Computed values

- tantalum disulphide (TaS2), neutral S vacancy defect in a sheet, in-plane strain εxx = εyy = +4%, 36 atoms per cell: GGA-PBEsol vacuum work function 5.77 eV
- AgAl in P2/m, (100) surface, 13.5 Å film: GGA-PBE vacuum work function 4.17 eV
- (110)-oriented fluorite-type AuGa2 surface, t_film = 11.0 Å: GGA-PBEsol vacuum work function 4.52 eV
- (10-10)-oriented Sc2CO surface in R-3m, rhombohedral, t_film = 4.6 Å: r²SCAN vacuum work function 3.77 eV
- Sb4Se3Te3, Cl incorporated on the Te sublattice (site 3 of 3) in a sheet, on 1 of 6 sublattice sites: LDA (remark: doubtful) vacuum work function 4.39 eV
- yttrium scandium nitride Y2Sc3N5, (100)-oriented film, thickness ≈ 10 Å, indexed as {211} in the underlying cubic cell, In substituted for the outermost Y: GGA-PBEsol vacuum work function 5.08 eV
- (010)-oriented pyrite-type palladium diselenide surface, t_film = 12.7 Å: r²SCAN vacuum work function 5.04 eV; vs measured: PdSe2 (puckered pentagonal layered, Pbca): work function 4.88 eV (film, 20 layers, Kelvin probe force microscopy)
- Nb-Co-Al compound NbCo2Al in P4/mmm, tetragonal, (110)-oriented surface, t_film = 7.8 Å: GGA-PBEsol vacuum work function 4.52 eV
- TaN, (11-20) film, about 7 Å thick, with Nb for the outermost Ta: GGA-PBEsol vacuum work function 4.06 eV
- nickel monogermanide (NiGe), (100)-oriented film, thickness ≈ 8 Å, Al substituted for the outermost Ge: GGA-PBEsol vacuum work function 4.27 eV
- (100)-oriented CrCTe surface in Pmn21, orthorhombic, t_film = 8.5 Å: AM05 vacuum work function 4.22 eV
- PdNiSi2 in Pmn21, (100) surface, 6.8 Å film: GGA-PBE vacuum work function 4.51 eV